DFT results

trigonal ordered Ta₀.₅Nb₀.₅P (P3m1, No. 156)
functional: PET-OMat-S (machine-learned potential)
remark: without LO-TO splitting
highest optical phonon frequency at Γ: 436 1/cm

B1 P1, two-dimensional structure
functional: r²SCAN
remark: without LO-TO splitting
highest optical phonon frequency at Γ: 978 1/cm

rhombohedral Al1 Mg1 (R3̄m, No. 166)
functional: PET-MAD-S 1.6 (machine-learned potential)
remark: without LO-TO splitting
highest optical phonon frequency at Γ: 313 1/cm

wurtzite CuI (P6₃mc, No. 186)
functional: PBE+D3(BJ)
remark: without LO-TO splitting
highest optical phonon frequency at Γ: 156 1/cm
lab value: CuI (F-43m): highest zone-centre phonon 126 cm⁻¹ (300 K, inelastic neutron scattering)

rhombohedral Mg1 N2 Sn1 (R3m, No. 160), on the lattice of MgGeN2
functional: BLYP
remark: without LO-TO splitting
highest optical phonon frequency at Γ: 703 1/cm

WZ InP
functional: GFN1-xTB (tight binding)
remark: without LO-TO splitting
highest optical phonon frequency at Γ: 336 1/cm
lab value: InP (zinc blende (B3), F-43m): highest zone-centre phonon 306.9 cm⁻¹ (confocal micro-Raman)

orthorhombic C2 Pb1 Si2 Sn1 (Imm2, No. 44)
functional: MACE-MPA-0 (machine-learned potential)
remark: without LO-TO splitting
highest optical phonon frequency at Γ: 705 1/cm

SnPbGe2 (R3m)
functional: GGA-PBE
remark: without LO-TO splitting
highest optical phonon frequency at Γ: 204 1/cm

orthorhombic Al1 F4 Li1 (Cmmm, No. 65)
functional: GGA-PBEsol
remark: without LO-TO splitting
highest optical phonon frequency at Γ: 687 1/cm

Ga2 Ge1 Te4, two-dimensional structure
functional: GGA-PBE
remark: without LO-TO splitting
highest optical phonon frequency at Γ: 187 1/cm

InAl5As6 (P3m1)
functional: GGA-PBEsol
remark: without LO-TO splitting
highest optical phonon frequency at Γ: 379 1/cm

villiaumite (NaF)
functional: GGA-PBEsol
remark: without LO-TO splitting
highest optical phonon frequency at Γ: 245 1/cm
lab value: highest zone-centre phonon 250.5 cm⁻¹

WZ AlAs
functional: MACE-MPA-0 (machine-learned potential)
remark: without LO-TO splitting
highest optical phonon frequency at Γ: 327 1/cm
lab value: AlAs (zinc blende, F-43m): highest zone-centre phonon 363 cm⁻¹ (Raman)

orthorhombic Al1 As2 Cu1 Pb1 (Pmmm, No. 47)
functional: PET-OMat-S (machine-learned potential)
remark: without LO-TO splitting
highest optical phonon frequency at Γ: 252 1/cm

rhombohedral ordered Mg₀.₅Zn₀.₅HfO₃ (R3, No. 146)
functional: r²SCAN
remark: without LO-TO splitting
highest optical phonon frequency at Γ: 672 1/cm

rhombohedral In1 Sb1 Se2 Te1 (R3m, No. 160)
functional: PET-MAD-S 1.6+D3(BJ) (machine-learned potential)
remark: without LO-TO splitting
highest optical phonon frequency at Γ: 198 1/cm

orthorhombic La1 Nb1 O6 Sr2 (Pmm2, No. 25)
functional: GGA-PBEsol
remark: without LO-TO splitting
highest optical phonon frequency at Γ: 768 1/cm

trigonal Ag1 I2 Rb1 (P3̄m1, No. 164)
functional: GGA-PBEsol
remark: without LO-TO splitting
highest optical phonon frequency at Γ: 97 1/cm

SnSi3 (P3m1)
functional: GGA-PBE
remark: without LO-TO splitting
highest optical phonon frequency at Γ: 454 1/cm

tetragonal ordered CoGa₀.₅Al₀.₅ (P4/mmm, No. 123), +2% biaxial strain in the (110) plane
functional: GGA-PBE
remark: without LO-TO splitting
highest optical phonon frequency at Γ: 338 1/cm

monoclinic Br4 Cu1 Ga1 (C2/m, No. 12)
functional: SevenNet-l3i5+D3(BJ) (machine-learned potential)
remark: without LO-TO splitting
highest optical phonon frequency at Γ: 207 1/cm

orthorhombic K1 La1 O6 Ru2 (Amm2, No. 38)
functional: GGA-PBEsol
remark: without LO-TO splitting
highest optical phonon frequency at Γ: 786 1/cm

orthorhombic F1 H7 Mg4 (Amm2, No. 38), -0.5% uniaxial strain along [010]
functional: GGA-PBEsol
remark: without LO-TO splitting
highest optical phonon frequency at Γ: 1478 1/cm

ZrSe2 (P-3m1), -1% uniaxial strain along [1-100]
functional: GFN1-xTB (tight binding)
remark: doubtful: it relaxed to a cell whose proportions differ from the given one's by over 8%; without LO-TO splitting
highest optical phonon frequency at Γ: 191 1/cm